formula & space group & functional & bulk modulus [GPa] & observed \\
\hline
SrPd$_4$Sb$_2$ & P4$_2$/mnm, #136 & r²SCAN & 107 & - \\
ScMoGe & Pnma, #62 & r²SCAN & 143 & - \\
NiIn$_2$Te$_4$ & P1, #1 & r2SCAN+rVV10 & 31 & - \\
Sr$_3$In$_2$F$_{12}$ & P4/mbm, #127 & r²SCAN & 74 & - \\
Ta$_3$S$_4$ & P6$_3$/m, #176 & r²SCAN & 103 & - \\
La$_4$Pd$_3$Sn & Pmm2, #25 & r²SCAN & 65 & - \\
Zn3(HPO4)(SeO3)2·H2O & P-1 & r²SCAN & 59 & - \\
ZrInAl$_2$ & I$\bar{4}$m2, #119 & r²SCAN & 101 & - \\
Mn$_6$CoPt & P4/mmm, #123 & r²SCAN & 123 & - \\
KSbS$_2$ & C2/c, #15 & r2SCAN+rVV10 & 21 & - \\
LaSc2S4 & Cmcm & r²SCAN & 84 & - \\
TaNbAs2 & Imm2 & r²SCAN & 179 & - \\
Cu$_4$Ge$_3$SiO$_{12}$ & Pmm2, #25 & r2SCAN+rVV10 & 62 & - \\
Ba$_3$Zn$_2$As$_4$ & C2/m, #12 & r2SCAN+rVV10 & 47 & - \\
AgAs$_2$ & P2$_1$/c, #14 & r²SCAN & 56 & - \\
EuIBr & Pnma, #62 & r2SCAN+rVV10 & 35 & - \\
Cr$_2$RhB$_2$ & Immm, #71 & r²SCAN & 188 & - \\
CsTlF$_3$ & Fm$\bar{3}$m, #225 & r²SCAN & 36 & - \\
Sr$_2$Rh$_2$CuGe$_3$ & Amm2, #38 & r²SCAN & 89 & - \\
CdInBr$_3$ & Pnma, #62 & r2SCAN+rVV10 & 22 & - \\
TaRhGa & P6$_3$/mmc, #194 & r²SCAN & 212 & - \\
Sc2PtCu & Fm-3m & r²SCAN & 124 & - \\
HgCdSe$_2$ & Cm, #8 & r2SCAN+rVV10 & 54 & - \\
X2-lutetium orthosilicate & C2/c, #15 & r²SCAN & 110 & bulk modulus = 113 GPa (polycrystal, 295 K, impulse excitation) \\